Simulation summary

Compound & Space group & System & experiment & Functional & Volume [Å³/atom] \\
\hline
Sr2Si3Ge & Pmm2 & - & - & r²SCAN & 24 \\
BaAuSi & P63/mmc, hexagonal & - & - & vdW-DF3-opt2 & 27 \\
Y2AlGaW2O12 & P-3, trigonal & - & - & r²SCAN & 11 \\
Ag2SbAlSe4 & I-4, tetragonal & - & - & PBEsol+D3(BJ) & 26 \\
Rb3SeF & Pm-3m, cubic & - & - & GAM & 33 \\
Na2BiOF5 & I4mm, tetragonal & - & - & r²SCAN & 17 \\
SrWF6 & P312 & - & - & SCAN+rVV10 & 16 \\
Sc4SiGeS2 & I-4m2 & - & - & PBEsol & 19 \\
Cd2Hg4Se3S3 & P1 & - & - & MACE-MPA-0+D3(BJ) (machine-learned potential) & 28 \\
Ge3Si2C & P3m1, trigonal & +1.6% biaxial strain in the (11-20) plane & - & PET-OMat-S (machine-learned potential) & 19 \\
famatinite (Cu3SbS4) & - & -2% uniaxial strain along [100] & unstrained Cu3SbS4 (I-42m): volume = 19.55 Å³/atom (diffraction) & r²SCAN & 19 \\
ScTiS & P4/nmm, tetragonal & - & - & PBEsol & 17 \\